Computed values

| crystal | space group | case | experimental value | method | remark | volume [Å³/atom] |
|---|---|---|---|---|---|---|
| In$_{2}$Cu$_{3}$ | P$\bar{3}$m1, #164 | - | - | r2SCAN+SOC | - | 16.6 |
| Zr$_{2}$Hf$_{2}$CN$_{3}$ | P$\bar{3}$m1, #164 | - | - | optB86b-vdW | - | 12.0 |
| Lu2Ti2O7 | C2/m | +1.5% uniaxial strain along [001] | - | r2SCAN+SOC | - | 14.2 |
| B3P2N | P3m1 | - | - | r2SCAN+SOC | - | 9.8 |
| IrRu$_{5}$CrTi | Amm2, #38 | under 12 GPa pressure | - | PET-OMat-S (machine-learned potential) | - | 13.3 |
| C11b PdZr$_{2}$ | - | - | volume = 19.87 Å³/atom (diffraction) | LDA | doubtful: the cell isn't fully relaxed | 18.8 |
| 9R-BaRuO3 | R-3m | -3.6% uniaxial strain along [11-20] | unstrained BaRuO3 (R-3m): volume = 13.78 Å³/atom (diffraction) | vdW-DF3-opt1 | - | 13.3 |
| ZnMg$_{3}$Se$_{4}$ | Amm2, #38 | biaxial ε$_{∥}$ = +2%, (010) plane | - | optPBE-vdW | - | 27.9 |
| In$_{2}$BC$_{2}$ | I4/mmm, #139 | - | - | PBEsol | - | 13.3 |
| CdZnSSe | Pmm2, #25 | - | - | r2SCAN | - | 24.0 |
| L12 Rh$_{3}$Ta | - | uniaxial strain ε = -1.2% along [001] | unstrained Rh3Ta (Pm-3m): volume = 14.38 Å³/atom (diffraction) | TM | - | 14.4 |
| Si$_{2}$SSe$_{3}$ | Cm, #8 | - | - | r2SCAN+rVV10 | - | 27.2 |
| AgTa$_{2}$ | I4/mmm, #139 | - | - | HSE06 | - | 17.8 |
| ScInN2 | R-3m | at 6 GPa | - | revTPSS | - | 11.8 |
| Y$_{2}$Se$_{3}$ (yttrium(III) selenide) | Fddd, #70 | - | - | r2SCAN+D3(BJ) | - | 28.5 |
| zinc-blende boron nitride | - | uniaxial strain ε = -1.5% along [111] | unstrained BN (F-43m): volume = 5.91 Å³/atom (diffraction) | PET-OMat-S+D3(BJ) (machine-learned potential) | - | 5.8 |